Crystal, Symmetry, Case, lab value, Method, Remark, Result
Li₁₃Ge₅, P3̄m1, constrained to the Li₁₃Sn₅ lattice, -, r²SCAN+SOC, -, density of states N(E) averaged over approximately EF ± 0.4 eV 0.180 states/eV per atom
K2Li2TeSe3, P3m1, at 0.5 GPa, -, WC, -, CBM effective mass 0.32 m_e
Sn, Pm-3m, -, Sn (I41/amd): volume = 27.05 Å³/atom (diffraction), PBE, doubtful, atomic volume 29.3 Å3/atom
boron nitride, -, "free-standing 2D crystal, in-plane strain: +0.75%, biaxial", -, Tersoff (force field), without LO-TO splitting, highest optical phonon frequency at Γ 1619 1/cm
TiAuAg₂, P4/mmm, -, -, PBE, -, density of states N(E) averaged over approximately EF ± 0.2 eV 0.699 states/eV per atom; mean Fermi speed 3.157 10⁵ m/s; electron spin polarization in an energy window around EF 24.13 %; maximum local spin moment 0.745 μ_B
PtCo₂NiSi₈, R3m, -, -, PET-OMat-S (machine-learned potential), -, lowest ω_opt(Γ) (< 0 if imaginary) 54.12 1/cm
NiPd, P6̄m2, -, -, PBE, -, atomic volume 13.4 Å3/atom
Ga₃AlN₄, Pm, +3% shear deformation between [010] and [001], -, PBEsol, -, mean nearest-neighbour (NN) spacing 1.916 Å; shortest bond length from N to its first coordination sphere 1.895 Å; distance from nitrogen to the furthest atom in its first coordination sphere 1.961 Å
alpha-quartz beryllium fluoride, -, -, -, r²SCAN, -, CBM effective mass 0.63 m_e
OsNi₂Si, Fm3̄m, constrained to the MnNi₂Si lattice, -, SevenNet-l3i5 (machine-learned potential), without LO-TO splitting, highest optical phonon frequency at Γ 197 1/cm
Nb₄NiSi₃, I4/mcm, -, -, PBE, -, atomic volume 15.2 Å3/atom
GaAl4PAs4, R3m, -, -, PBE, -, E_f -0.48 eV per atom
demicheleite-(Br) (BiSBr), Pnma, -1.2% uniaxial strain along [001], -, PBE+D3(BJ), -, CBM effective mass 0.39 m_e
CdZnSeTe, P3m1, under uniaxial strain of -0.8% in the [112̄0] direction, -, PBEsol, -, lattice parameter a 4.295 Å; unit-cell parameter c 7.051 Å; crystallographic density Dx 5.699 g/cm3; mean nearest-neighbour (NN) spacing 2.537 Å; shortest bond length from Cd to its first coordination sphere 2.636 Å; distance from cadmium to the furthest atom in its first coordination sphere 2.803 Å
MgZnSe₂, Cmmm, -, -, PBEsol, -, directional harmonic mean hole mass ⟨1/mh*⟩⁻¹ 0.596 m_e
Sb₄SSe₃I₄, Pm, -, -, LDA, doubtful: it includes the strain energy of another functional's geometry, E_f -0.50 eV per atom
zinc-blende SiGe, -, -, -, LDA, -, directional harmonic mean hole mass ⟨1/mh*⟩⁻¹ 0.136 m_e
GaSb₃STe₅, R3m, -, -, LDA, -, E_f -0.16 eV per atom
Ag₂AlGaS₄, I4̄, -, -, PBEsol+D3(BJ), -, directional harmonic mean hole mass ⟨1/mh*⟩⁻¹ 0.523 m_e; modulus of rigidity (Hill average) 18.59 GPa; polycrystalline Young's modulus (Hill) 51.77 GPa; elastic stiffness coefficient c11 100.6 GPa; elastic stiffness coefficient c12 73.74 GPa
WO3, Cmcm, -1% uniaxial strain along [100], -, r²SCAN, doubtful, directional harmonic mean hole mass ⟨1/mh*⟩⁻¹ 1.575 m_e
SbFeO₂F₂, C2/c, +1% isotropic strain within the (100) plane, -, r²SCAN, -, net spin moment 0.00 Bohr magnetons per atom
delta-molybdenum mononitride, P6₃mc, -2% isotropic strain within the (0001) plane, -, PBE, -, strain perpendicular to the (0001) plane 1.224 %
BiSb₃Se₂Te₄, Cm, under uniaxial strain of +0.75% in the [010] direction, -, PET-MAD-S 1.6+D3(BJ) (machine-learned potential), -, "E(ε) − E(0) 0.262 meV per atom; uniaxial stress (+ tensile, − compressive) 0.346 GPa"
SnGeSi₄O₁₂, C2, -0.8% isotropic strain within the (001) plane, -, rigid-ion Morse (force field), -, E(ε) − E(0) 0.409 meV per atom; average in-plane stress (tensile positive) -0.570 GPa